First-principles data

Within SevenNet-l3i5 (machine-learned potential), KLaHf2O6 (Pmm2) is found to have a bulk modulus B of 146 GPa.

Within DFT-PBEsol, paraelectric hexagonal YGaO3 is found to have a hole eff. mass (directional harmonic avg.) of 1.128 m_e, a Voigt–Reuss–Hill shear modulus of 76.27 GPa, a modulus of elasticity (Hill average) of 200.8 GPa, an elastic stiffness constant C11 of 266.1 GPa and an elastic stiffness constant C12 of 130.4 GPa.

Within PBE+D3(BJ), HfPtS4 (P2/m) (-1% biaxial strain in the (100) plane) (remark: without LO-TO splitting) is found to have a maximum zone-center phonon frequency (no LO-TO splitting) of 351 cm⁻¹.

the barium rhenium hydride BaReH9 (P6_3/mmc, no. 194) was studied in DFT (LDA), where its enthalpy of formation equals -0.6 eV atom⁻¹.

TaMo3Se8 (Imm2) (+1% biaxial strain in the (010) plane) was studied in PBE+D3(BJ), where its lattice constant a equals 3.351 angstrom, its lattice parameter b equals 25.10 angstrom, its unit-cell edge length c equals 5.809 angstrom, its D_calc equals 7.480 g/cm^3, its average nearest-neighbor distance ⟨dNN⟩ equals 2.546 angstrom and its shortest center-to-vertex distance in the Ta coordination polyhedron equals 2.571 angstrom.

Within MACE-MPA-0 (machine-learned potential), the copper cadmium zinc oxide Cu2CdZnO4 (Pm, no. 6) (remark: without LO-TO splitting) is found to have a maximum zone-center phonon frequency (no LO-TO splitting) of 508 cm⁻¹.

Within DFT-PBEsol, Al3P2As (Imm2, no. 44) is found to have a cell volume per atom of 21 Å3/atom.

When H4Pb2CuO4Cl2 (P4mm) is measured, the volume is 14.63 Å³/atom (diffraction). Within CHGNet 0.3.0 (machine-learned potential), diaboleite (H4Pb2CuO4Cl2) is found to have a cell volume per atom of 15 Å3/atom.

A 2D sheet of indium sulfide InS was studied in PBE+D4, where its theoretical smallest direct gap equals 1.730 eV.

Within DFT-PBEsol, AlInGa2O6 (Cm) is found to have a D_calc of 5.697 g/cm^3, an average nearest-neighbor distance ⟨dNN⟩ of 1.890 angstrom, a lattice constant a of 12.33 angstrom, a lattice parameter b of 3.075 angstrom, a unit-cell edge length c of 5.984 angstrom and an angle β between the conventional lattice vectors a and c of 104.3 deg.

Fe12Pt3Pd (I4/mmm) was studied in MACE-MPA-0 (machine-learned potential), where its elastic stiffness constant C44 equals 88.19 GPa, its Poisson's ratio from the Hill-averaged bulk and shear moduli equals 0.373, its aggregate compressional wave velocity VP equals 4.500 km/s, its polycrystalline transverse sound velocity equals 2.022 km/s and its Debye temperature (elastic) equals 288.4 K.

Within PBE+D3, InBP2 (P3m1, no. 156) is found to have a cell volume per atom of 18 Å3/atom.

Within PBE0@PBE, the hafnium zirconium oxide HfZrO4 (P2_1, no. 4) (+3.6% isotropic strain within the (010) plane) is found to have a theoretical energy gap of 6.6 eV.

Within PET-OMat-S (machine-learned potential), the Ti-W-Ni compound TiWNi2 (P4/mmm, no. 123) is found to have a cell volume per atom of 13 Å3/atom.

the tungsten molybdenum silicide WMo3Si8 (C2/m, no. 12) (+1.6% isotropic strain within the (001) plane) was studied in DFT-r2SCAN, where its distance from silicon to the furthest atom in its first coordination sphere equals 2.673 angstrom and its lattice strain Δd/d0 of the (001) planes equals -0.655 %.

Within DFT-PBEsol, the manganese sulfide MnS2 (Pa-3, no. 205) (-0.75% strain applied along the [111] axis) is found to have a magnetic moment per atom of 0.3 μB per atom.

Ga4SeS3 (P3m1, no. 156) was studied in PBE+D3(BJ), where its lowest q = 0 optical phonon frequency ν_opt (minus sign if imaginary) equals 21.37 cm⁻¹.

HfTi3 (Imm2) was studied in DFT-r2SCAN, where its N(E) within ~0.2 eV of EF equals 0.883 states/eV per atom and its average vF equals 3.101 10⁵ m/s.

Within DFT-PBEsol, FeCo7 (P-6m2) (+1.6% biaxial strain in the (0001) plane) (remark: doubtful) is found to have a ΔE vs. the undeformed cell of 8.095 meV per atom.

Within rigid-ion Morse (force field), Zn2SnGeO6 (R3, no. 146) (+2% isotropic strain within the (0001) plane) is found to have a ΔE vs. the undeformed cell of 9.727 meV per atom and an average in-plane normal stress (+ tensile, − compressive) of 7.426 GPa.

In2GaPSb2 (I-4m2, no. 119) (+2% strain applied along the [001] axis) was studied in PET-OMAD-S (machine-learned potential), where its cell volume per atom equals 30 Å3/atom.

Within DFT-PBE, LaYNb2O8 (C2) (+3.38% shear strain between [001] and [010]) is found to have a theoretical energy gap of 3.8 eV.

Within DFT-PBEsol, a sheet of BaSnO2 (on the lattice of PbSnO2) is found to have an average nearest-neighbor distance ⟨dNN⟩ of 2.207 angstrom, a z_max − z_min of the atomic positions of 2.787 angstrom and a mean distance d_avg of the 4 nearest atoms from the Ba site of 2.462 angstrom.

Within rVV10, the molybdenum rhenium selenide MoReSe4 (P-6m2, no. 187) (remark: doubtful) is found to have a N(E) within ~0.2 eV of EF of 0.581 states/eV per atom and a maximum local spin moment of 0.536 μ_B.